compound	space group	case	method	remark	result	experimental value
InBiBa2S5	#36	-	r²SCAN+D3	-	theoretical bandgap energy 1.84 eV	band gap 1.55 eV (UV-vis-NIR optical absorption)
rocksalt NaBr	-	-	PBE	-	isotropic modulus of rigidity 11.3 GPa; E_iso 28.4 GPa; aggregate Poisson's ratio 0.257; C11 38.7 GPa; C12 10.0 GPa; C13 10.0 GPa	shear modulus 11.6 GPa, Young's modulus 28 GPa (cubic, polycrystal, 293 K), Poisson's ratio 0.27 (single crystal, 300 K, isotropic average of handbook single-crystal elastic constants), C11 38.7 GPa (rock-salt, single crystal, 293 K), C12 9.86 GPa (NaCl structure, single crystal, 4.2 K, adiabatic)
rhombohedral FeBiO3	-	-	optB86b-vdW	-	isotropic modulus of rigidity 38.6 GPa; E_iso 104 GPa; aggregate Poisson's ratio 0.349; C11 220 GPa; C12 130 GPa; C13 59.7 GPa	C11 215 GPa (by acoustic pump-probe spectroscopy, on a single crystal)
GaTb4SbS9	#41	-	revPBE	-	V/N 23.1 Å³ per atom	volume 21.94 Å³/atom (293 K, diffraction)
Eu3Sb4S9	#62	-	r²SCAN0	-	total magnetic moment per atom 1.31 μB per atom	-
Mg2EuSb2	#164	-	r²SCAN+D3	-	E_form -0.92 eV per atom	-
delafossite PdCoO2	-	-	B3LYP	-	E_form -1.15 eV per atom	-
Ga2SrO4	#14	-	LDA	-	E_form -2.53 eV per atom	-
B2 IrSc	#221	-	MS2	-	total magnetic moment per atom 0.00 μB per atom	-
LiI	Fm-3m	-	vdW-DF3-opt2	-	E_form -1.25 eV per atom	formation enthalpy -64.6 kcal/mol, or -1.4 eV/atom (NaCl type, 298 K)
full-Heusler GaFeCo2	-	-	vdW-DF-cx	-	E_form -0.23 eV per atom	formation enthalpy -103.2 kJ/mol (powder, 298 K, high-temperature direct synthesis calorimetry)
delafossite FeCuO2	#166	-	r²SCAN+rVV10	-	length of lattice vector a 3.015 Å; lattice constant c 17.075 Å	a = 3.035, c = 17.156 Å (single crystal)
NaCl-type KI	-	-	r²SCAN	without LO-TO splitting	highest phonon wavenumber at q = 0 (without LO–TO splitting) 101 cm^-1	KI (Fm-3m): highest zone-centre phonon 101 cm⁻¹ (film, far-infrared transmission)
zircon-type LuPO4	-	-	rVV10	-	length of lattice vector a 6.858 Å; lattice constant c 6.042 Å	a = 6.79, c = 5.956 Å (zircon, 298 K, powder XRD Rietveld)
SnCu2S3	#9	-	optB88-vdW	-	length of lattice vector a 6.709 Å; unit-cell edge length b 11.621 Å; lattice constant c 6.740 Å; interaxial angle β 109.68 deg	a = 6.653, b = 11.537, c = 6.665 Å (single crystal, single-crystal X-ray diffraction, on the paper's own axes)
ZnCs2Ge3S8	#14	on the r2SCAN+rVV10 structure	DD-r²SCANH with r²SCAN's spin-orbit coupling	it relaxed far from the starting structure	theoretical bandgap energy 3.99 eV	ZnCs2Ge3S8 (phase not stated): band gap 3.32 eV
Ce15B8N25	#167	-	r²SCAN+rVV10	-	total magnetic moment per atom 0.10 μB per atom	-
C15 HfV2	Fd-3m	-	PET-OMat (a learned potential that was trained on PBE), at its own relaxed structure and not DFT's	in space group I4_1/amd	E_form 0.02 eV per atom	-
hemimorphite (Zn4Si2O7(OH)2·H2O)	-	-	revPBE+D3	-	theoretical direct gap E_g^dir 3.54 eV	-
CdI2-type CoI2	-	-	PBE0	in its own antiferromagnetic order	total magnetic moment per atom 0.00 μB per atom	-
Nb4AlC3	P63/mmc	-	vdW-DF2	-	incompressibility 190 GPa	-
β-NaFeO2-type ZnGeN2	-	-	r²SCAN+D4	-	V/N 11.2 Å³ per atom	volume 11.40 Å³/atom (diffraction)
FeSi-type ReSi	-	-	r²SCAN+D4	-	E_form -0.32 eV per atom	formation enthalpy -52.7 kJ/mol, or -0.273 eV/atom (cubic, 298 K, uncertainty 20.9 kJ/mol)
helvine (Mn4Be3Si3O12S)	-	-	HSE06+D3	D3 may have made this false	length of lattice vector a 8.218 Å	a = 8.291 Å (helvine)
orthorhombic LaFeO3	Pnma	on the r2SCAN+U structure	G₀W₀@HSE06	-	theoretical direct gap E_g^dir 4.30 eV	-
V4KO10	#63	-	r²SCAN+D3	without LO-TO splitting	highest phonon wavenumber at q = 0 (without LO–TO splitting) 1083 cm^-1	-
B11 AgTi	-	-	r²SCAN+D3	-	E_form -0.06 eV per atom	formation enthalpy -3.199 kJ/mol (powder, direct synthesis calorimetry)
Sm2Ti2O5S2	I4/mmm	on the r2SCAN structure	DD-r²SCANH	4f levels left out	theoretical direct gap E_g^dir 2.27 eV	band gap 2.1 eV
CsCl-type CdTm	#221	-	BLYP	-	incompressibility 54 GPa	-
MnKCs2F6	#225	-	r²SCAN+U	-	E_form -3.02 eV per atom	-
Pt	-	-	r²SCANh	-	length of lattice vector a 3.935 Å	a = 3.92 Å (cubic)
ZrGeTe4	#36	-	PBEsol	-	V/N 28.6 Å³ per atom	volume 29.04 Å³/atom (150 K, diffraction)